Computed values

| Compound | Space group | Case | Method | Remark | Computed band gap [eV] | measured |
|---|---|---|---|---|---|---|
| WNi2 | - | (110)-cut slab, about 11 Å thick ({111} on the underlying cubic axes), with Pd for the outermost Ni | PBEsol | - | 0.00 | - |
| HfTiS2Se2 | P2/m, No. 10 | - | r2SCAN+D3(BJ) | doubtful: the gap is so narrow that the bands may be crossed or inverted | 0.06 | - |
| Ti2GaN | - | (11-20)-cut slab, about 9 Å thick (on the ordered crystal's own axes) | HSEsol | - | 0.00 | - |
| (001)-oriented CoPTe surface | P2_1/c, No. 14 | 11.5 Å film | BLYP | - | 0.00 | - |
| Ca5MgTe6 | C2/m, No. 12 | - | r2SCAN+D3(BJ) | - | 2.07 | - |
| (110)-oriented Rh4PtGa5 surface | P4/mmm, No. 123 | 6.2 Å film | HSE06 | - | 0.00 | - |
| (001)-oriented Mg2CuAs2O8 surface | P-1, No. 2 | 18.6 Å film | HSE06 | - | 4.07 | - |
| cobaltic chloride | C2/m, No. 12 | 2D slab, 3 layers | HSE06 | - | 3.42 | - |
| (010)-oriented Ni2AlP surface | P2_1/c, No. 14 | 5.4 Å film | HSE06 | - | 0.00 | - |
| (100)-oriented Na2LiPSe4 surface | I-4, No. 82 | 7.1 Å film | HISS | - | 3.36 | - |
| Rh2MoO6 | P42/mnm | (001) surface, 13.5 Å film | HISS | doubtful | 0.97 | - |
| CaCr2O6 | C2/m, No. 12 | - | HSE06 | - | 2.30 | - |
| (10-10)-oriented SrRh2 surface | P6_3/mmc, No. 194 | 9.3 Å film | HSE06 | - | 0.00 | bulk SrRh2 (C15, Fd-3m): band gap = 0 eV (a metal, no gap) |
| KCuCl2 | R-3m, No. 166 | - | HISS | - | 5.55 | - |
| Mg4Hg6Te3S5Se2 | C2, No. 5 | - | HSE06 | - | 1.10 | - |
| Fe2Ga2S5 | P6_3/mmc, No. 194 | 2D slab, 2 layers | HSE06 | not the ground state; doubtful | 1.41 | - |
| (010)-oriented K2HgSeTe surface | P2_1/m, No. 11 | 9.1 Å film | HISS+SOC | - | 2.74 | - |
| Ti3Ni2Si4 | C2/m, No. 12 | - | LDA | - | 0.00 | - |
| Zr5Se7O | R3m, No. 160 | - | PBEsol | - | 0.00 | - |
| (010)-oriented TiNb2Mo3 surface | Cmm2, No. 35 | 4.5 Å film | HSE06 | - | 0.00 | - |
| Zr3Ga3Al | - | (100)-cut slab, about 10 Å thick (on the ordered crystal's own axes), with In for the outermost Al | HSE06 | - | 0.00 | - |
| Rh2In3 | - | (0001)-cut slab, about 11 Å thick, with Cd for the outermost In | HSE06 | - | 0.00 | - |
| TiMnO4 | P2/c, No. 13 | - | PBEsol | not the ground state | 0.60 | - |
| (100)-oriented Mg3Hf2TaN6 surface | C2/m, No. 12 | 13.3 Å film | HSE06 | - | 0.00 | - |
| (10-10)-oriented Sc3Pd2Cu surface | P-3m1, No. 164 | 11.9 Å film | HSE06 | - | 0.00 | - |
| (11-20)-oriented AgIn3 surface | P-6m2, No. 187 | 4.8 Å film | HSE06 | - | 0.00 | - |
| Cs2AgAuCl6 | I4/mmm | (100) surface, 10.8 Å film | HISS+SOC | - | 2.70 | - |
| thorium disulphide | Fm-3m, No. 225 | - | PBEsol+SOC | - | 2.36 | - |
| niobium monoboride | I4_1/amd, No. 141 | - | HSE12s | - | 0.00 | NbB (Cmcm): band gap = 0 eV (a metal, no gap) |
| Bi6O8ICl | I4/mmm, No. 139 | - | HSE06 | doubtful: the cells may differ in a second way, such as a distortion that only some of them made, so their differences needn't come from the stated change | 2.20 | - |
| (10-10)-oriented TiTa2Mo6 surface | P-31m, No. 162 | 13.3 Å film | BEEF-vdW | - | 0.00 | - |
| BaAgF6 | C2/m | (010) surface, 7.7 Å film | HSE06 | - | 0.00 | - |